Computed values

PBEsol gives tetragonal TiNbMoGe [P4mm, #99] a K0 of 187 GPa. PBEsol gives In2AlP2N [Cm] a K0 of 90 GPa. PET-OMAD-S (machine-learned potential) predicts that CaAl2Se4 [I422] has a Hill shear modulus of 21.44 GPa, an aggregate Young's modulus Y (VRH) of 53.77 GPa, a single-crystal elastic constant C11 of 49.03 GPa, a single-crystal elastic constant C12 of 27.88 GPa, a single-crystal elastic constant C13 of 18.64 GPa and a single-crystal elastic constant C33 of 112.5 GPa. r2SCAN+D3(BJ)-ATM predicts that monoclinic lanthanum niobate (LaNbO4) [P2/c, #13] (lattice parameters set to LuNbO4 values) (remark: without LO-TO splitting) has a highest Γ-point phonon frequency of 862 1/cm. Experiment gives unstrained LaNbO4 (monoclinic fergusonite, C2/c) a highest zone-centre phonon of 803.4 cm⁻¹ (powder, 300 K, Raman spectroscopy). HSE06 predicts that monoclinic KNa2POS3 [Cm, #8] (under an applied pressure of 1 GPa) has a volume per atom of 21.5 Å^3/atom. PBEsol gives tetragonal ordered Hg0.2Mg0.8S [I-4m2, #119] a CBM effective mass of 0.25 mₑ. PBEsol predicts that Ga2Al2N3As [Pmm2] has a volume per atom of 13.3 Å^3/atom. PBEsol gives orthorhombic BaMgAg2Au [Imm2, #44] a near-Fermi-level density of states (DOS, window half-width ≈ 0.2 eV) of 0.435 states/eV per atom, a Hill shear modulus of 16.34 GPa, an aggregate Young's modulus Y (VRH) of 44.54 GPa, an isotropically averaged Drude plasma energy of 4.570 eV, a direction-averaged ρλ of 16.18 10⁻¹⁶ Ω m² and a νH of 0.363. PBEsol gives rhombohedral AuIn2Pd2Sb [R-3m, #166] a c-axis resistivity–mean free path product of 15.11 10⁻¹⁶ Ω m². r2SCAN gives tetragonal Li2LaAlO4 [I-42m, #121] (remark: doubtful) a directional harmonic mean hole mass ⟨1/mh*⟩⁻¹ of 2.846 mₑ. LDA (VWN) predicts that hexagonal KScO2 [P6_3/mmc, #194] has a calculated Eg (direct) of 4.128 eV. r2SCAN gives orthorhombic lanthanum diselenide (LaSe2) [Immm, #71] (+2.25% equibiaxial strain in (010), other strain components zero) an E(ε) − E(0) of 9.353 meV per atom and an average in-plane stress (tensile positive) of 2.125 GPa.